When delta2-molybdenum mononitride is calculated with revTPSS, the average DOS within approximately ±0.2 eV of the Fermi level is 0.453 states/eV per atom.
We ran DFT (r2SCAN) on RuCo₄Ni₂ in Cm, no. 8 (+1.6% biaxial strain in the (010) plane) and found that its average DOS within approximately ±0.2 eV of the Fermi level is 0.965 states/eV per atom, its near-E_F spin polarization is -61.42 % and its highest spin moment of any atom is 1.955 μB.
When TaNbW₂Mo₂ in Amm2, no. 38 (-0.8% biaxial strain in the (100) plane) is calculated with DFT-PBE, the average DOS within approximately ±0.2 eV of the Fermi level is 0.470 states/eV per atom.
We ran DFT-PBE on PbSi₂ in C2/m, no. 12 (+1.6% biaxial strain in the (001) plane, other dimensions held) and found that its average DOS within approximately ±0.2 eV of the Fermi level is 0.095 states/eV per atom, its E_strained − E_unstrained is 5.276 meV per atom and its half-trace of the in-plane stress tensor (compression negative) is 1.922 GPa.
When Y₂PICl₂ in Pmmm, no. 47 (on the lattice of Y2PBrCl2) is calculated with BLYP, the average DOS within approximately ±0.2 eV of the Fermi level is 0.243 states/eV per atom.
We ran DFT-PBEsol on Pb₂GeSi in C222, no. 21 (on the lattice of Sn2GeSi) and found that its average DOS within approximately ±0.2 eV of the Fermi level is 0.427 states/eV per atom and its mean Fermi velocity ⟨v_F⟩ is 11.31 10⁵ m/s.
When ScRuZn₂ in Fm3̄m, no. 225 is calculated with DFT-PBEsol, the average DOS within approximately ±0.2 eV of the Fermi level is 1.048 states/eV per atom and the mean Fermi velocity ⟨v_F⟩ is 3.430 10⁵ m/s.
When PtCu2 in C2/m is calculated with DFT-PBE, the average DOS within approximately ±0.2 eV of the Fermi level is 0.448 states/eV per atom.
When rock-salt chromium nitride in Fm3̄m, no. 225 is calculated with DFT-PBEsol (remark: not the ground state), the average DOS within approximately ±0.2 eV of the Fermi level is 1.182 states/eV per atom, the mean Fermi velocity ⟨v_F⟩ is 2.459 10⁵ m/s, the near-E_F spin polarization is 57.41 % and the highest spin moment of any atom is 1.801 μB. Measurements on it find an ordered moment of 2.4 μB (for Cr, in the orthorhombic phase below the Néel point, by neutron diffraction).
We ran DFT-PBEsol on Fe₂Pt₃Pd₃ in P4mm, no. 99 and found that its average DOS within approximately ±0.2 eV of the Fermi level is 1.064 states/eV per atom, its near-E_F spin polarization is -41.47 % and its highest spin moment of any atom is 3.214 μB.
We ran vdW-DF-cx on B₂NAs in C2/m, no. 12 (on the lattice of B2NP) and found that its average DOS within approximately ±0.2 eV of the Fermi level is 0.297 states/eV per atom.
We ran optB88-vdW on PdCo₂NiO₄ in P2/m, no. 10 (-0.75% biaxial strain in the (100) plane) (remark: doubtful) and found that its average DOS within approximately ±0.2 eV of the Fermi level is 0.232 states/eV per atom.
We ran DFT-PBEsol on a free-standing 2D crystal of NbWS₂Se₂ and found that its average DOS within approximately ±0.2 eV of the Fermi level is 0.551 states/eV per atom.
We ran rSCAN on BaPb in Cmcm (+1.6% biaxial strain in the (001) plane) and found that its average DOS within approximately ±0.2 eV of the Fermi level is 0.375 states/eV per atom.
We ran DFT-PBE on fcc gold and found that its average DOS within approximately ±0.2 eV of the Fermi level is 0.293 states/eV per atom, its mean Fermi velocity ⟨v_F⟩ is 13.22 10⁵ m/s, its Voigt–Reuss–Hill shear modulus is 18.21 GPa, its isotropic Young's modulus in the Voigt–Reuss–Hill (VRH) scheme is 52.37 GPa, its C11 is 154.2 GPa and its C12 is 132.9 GPa. In experiments on it, the shear modulus is 27.5 GPa, the Young's modulus is 78 GPa (293 K), the C11 is 192.44 GPa (single crystal, 296.5 K) and the C12 is 163.8 GPa (fcc, single crystal, 298 K, adiabatic).
We ran DFT-PBEsol on Cs₂LiInI₆ in P4/mmm, no. 123 (on the lattice of Cs2LiGaI6) and found that its average DOS within approximately ±0.2 eV of the Fermi level is 0.188 states/eV per atom.
When Hf₃Zr₂N₅ in Immm, no. 71 is calculated with DFT-PBE, the average DOS within approximately ±0.2 eV of the Fermi level is 0.304 states/eV per atom.
We ran DFT-PBEsol on SiSn in Cm and found that its average DOS within approximately ±0.2 eV of the Fermi level is 0.075 states/eV per atom.
We ran DFT-PBE on scandium monogermanide in Fm3̄m, no. 225 and found that its average DOS within approximately ±0.2 eV of the Fermi level is 0.887 states/eV per atom and its mean Fermi velocity ⟨v_F⟩ is 5.146 10⁵ m/s.
We ran LAK on Hf2InC in P63/mmc (on the lattice of Nb2InC) and found that its average DOS within approximately ±0.2 eV of the Fermi level is 0.236 states/eV per atom.
When Pt5InAl in P4/mmm is calculated with DFT (r2SCAN), the average DOS within approximately ±0.2 eV of the Fermi level is 0.577 states/eV per atom.
When Ba6AgIn in P-6m2 (at 0.5 GPa) is calculated with PBE+SOC, the average DOS within approximately ±0.2 eV of the Fermi level is 1.407 states/eV per atom.
When Hf₄CN₃ in Cmmm, no. 65 is calculated with DFT-PBEsol, the average DOS within approximately ±0.2 eV of the Fermi level is 0.244 states/eV per atom.
We ran DFT (LDA) on HAsTe3 in R-3 (at 0.5 GPa) and found that its average DOS within approximately ±0.2 eV of the Fermi level is 0.458 states/eV per atom.
When PbSnCTe in R3m is calculated with DFT (LDA) (remark: doubtful), the average DOS within approximately ±0.2 eV of the Fermi level is 0.281 states/eV per atom.
We ran DFT-PBEsol on HfNbN2 in P4/mmm and found that its average DOS within approximately ±0.2 eV of the Fermi level is 0.422 states/eV per atom, its Voigt–Reuss–Hill shear modulus is 163.3 GPa, its isotropic Young's modulus in the Voigt–Reuss–Hill (VRH) scheme is 416.9 GPa, its C11 is 520.6 GPa, its C12 is 293.4 GPa and its C13 is 124.6 GPa.
We ran optB88-vdW on 1T-titanium diselenide in P3̄m1, no. 164 (at 2 GPa) and found that its average DOS within approximately ±0.2 eV of the Fermi level is 0.287 states/eV per atom and its mean Fermi velocity ⟨v_F⟩ is 3.747 10⁵ m/s.
When RhNiCu in I4mm, no. 107 is calculated with AM05, the average DOS within approximately ±0.2 eV of the Fermi level is 1.451 states/eV per atom, the mean Fermi velocity ⟨v_F⟩ is 2.482 10⁵ m/s, the near-E_F spin polarization is -24.47 % and the highest spin moment of any atom is 0.504 μB.
We ran DFT (LDA) on TiCo in Pm3̄m, no. 221 (-4.5% biaxial strain in the (001) plane, other dimensions held) (remark: not the ground state) and found that its average DOS within approximately ±0.2 eV of the Fermi level is 1.184 states/eV per atom, its mean Fermi velocity ⟨v_F⟩ is 3.406 10⁵ m/s, its E_strained − E_unstrained is 79.34 meV per atom and its half-trace of the in-plane stress tensor (compression negative) is -24.22 GPa.
When PtNi₂Al₃ in Fmm2, no. 42 is calculated with DFT (r2SCAN), the average DOS within approximately ±0.2 eV of the Fermi level is 0.378 states/eV per atom.
We ran DFT (r2SCAN) on LaZn in Pm3̄m, no. 221 and found that its average DOS within approximately ±0.2 eV of the Fermi level is 0.999 states/eV per atom, its mean Fermi velocity ⟨v_F⟩ is 4.156 10⁵ m/s, its Voigt–Reuss–Hill shear modulus is 27.21 GPa, its isotropic Young's modulus in the Voigt–Reuss–Hill (VRH) scheme is 68.98 GPa, its C11 is 72.57 GPa and its C12 is 37.92 GPa.
We ran DFT-PBEsol on TaNbN2 in P-6m2 (+1% biaxial strain in the (11-20) plane) and found that its average DOS within approximately ±0.2 eV of the Fermi level is 0.197 states/eV per atom and its mean Fermi velocity ⟨v_F⟩ is 4.134 10⁵ m/s.